DFT results

Cs₃HSe₂O₈ (C2/m)
functional: HSE06
volume: 20.6 Å³/atom
measured: Cs3HSe2O8 (P21/m): volume 18.91 Å³/atom (diffraction)